Q: What does hybrid DFT (HSE06) give for FrKF2 [R-3m, #166]?
A: The calculated band-gap energy is 6.91 eV.

Q: What does MS-PBEl give for GaB2P3 [Imm2]?
A: The ΔE_f is -0.31 eV/atom.

Q: What does OFR2 give for Ni2PtAg3Bi6 [R-3, #148]?
A: The mean density of states in a window of roughly ±0.4 eV centred on E_F is 0.402 states/eV per atom.

Q: What does DFT (PBEsol) give for Y2MoO2 [I4/mmm, #139] (remark: not the ground state)?
A: The mean density of states in a window of roughly ±0.2 eV centred on E_F is 0.445 states/eV per atom, the shear modulus (VRH average) is 36.50 GPa, the polycrystalline Young's modulus (Hill) is 95.35 GPa, the elastic stiffness c11 is 137.2 GPa, the elastic stiffness c12 is 85.77 GPa and the elastic stiffness c13 is 54.95 GPa.

Q: What does DFT (PBEsol) give for AlBN2 [R3m, #160] (under uniaxial strain of +1.5% in the [0001] direction)?
A: The strain energy is 3.642 meV per atom and the stress along the uniaxial loading direction (positive for tension) is 9.596 GPa.

Task: estimate the rev-vdW-DF2 result for TaSe2F [Imma, #74].
Answer: mean density of states in a window of roughly ±0.2 eV centred on E_F 0.219 states/eV per atom

Q: What does HSE06+BSE give for CsLaTeSe [R3m] (remark: doubtful)?
A: The lowest direct exciton binding energy is 0.455 eV and the optical gap (lowest bright exciton) is 2.397 eV.

Experiment gives unstrained BaSi2 (orthorhombic) a band gap of 1.3 eV (polycrystal, resistivity vs temperature).
Q: What does DFT (r2SCAN) give for EuGe2-type BaSi2 ((11-20) in-plane biaxial strain of -1.5%)?
A: The calculated band-gap energy is 0.00 eV.

Q: What does PET-MAD-S 1.6 (machine-learned potential) give for BaAgBiSe3 [P21/m]?
A: The bulk elastic modulus is 38 GPa.

Task: estimate the rVV10 result for In2Sb2S3Se3 [R3m] (-1% biaxial strain in the (0001) plane).
Answer: strain energy 1.597 meV per atom and mean in-plane stress (negative in compression) -1.002 GPa

Q: What does DSH give for InAl2P3 [I-4m2, #119] (under uniaxial strain of +1% in the [001] direction)?
A: The calculated smallest direct gap is 2.693 eV.

In the lab, LiAuSn (P63/mmc) shows a volume of 19.01 Å³/atom (diffraction).
Q: What does DFT (PBEsol) give for LiAuSn [P63/mmc, #194]?
A: The V/N is 19.0 A^3/atom.

Task: estimate the DFT (PBEsol) result for LaYGa2Zn2 [P-3m1, #164].
Answer: elastic stiffness c33 97.95 GPa, elastic stiffness c44 58.92 GPa, unscreened plasma energy averaged over polarisation directions 3.463 eV, intraband plasma frequency ω_p (E ∥ ab) 3.962 eV, Drude plasma frequency for light polarized along c 2.142 eV and ρ × λ (directional average) 19.10 10⁻¹⁶ Ω m²

Q: What does DFT (PBEsol) give for Mg4RhCu [I422] (+6.75% shear strain between [110] and [001]) (remark: without LO-TO splitting)?
A: The top zone-centre optical mode is 306 cm⁻¹.

Q: What does DFT (r2SCAN) give for Ta8Ir [I4/mmm, #139] (in the V8Ir lattice)?
A: The mean density of states in a window of roughly ±0.2 eV centred on E_F is 0.508 states/eV per atom.

Task: estimate the DFT (r2SCAN) result for In2Al2NAs3 [Cm, #8].
Answer: ΔE_f -0.36 eV/atom